We ran DFT-PBEsol on AsGa3PSb in Imm2, no. 44 and found that its cell volume per atom is 23.6 Å³ per atom.
When the (0 1 0) surface plane of hafnium zirconate in P21/m, no. 11 (3.6 Å film) is calculated with DFT-PBE, the E_vac − E_VBM is 6.17 eV.
We ran DFT (LDA) on a 2D sheet of PtS4Sn in C2/m, no. 12 (2 layers) and found that its calculated electronic band gap is 0.88 eV.
When the (0001) surface of hcp Ag in P63/mmc (7.1 Å film) is calculated with WC, the calculated electronic band gap is 0.00 eV. Measurements on bulk Ag (Fm-3m) find a band gap of 0 eV (a metal, no gap).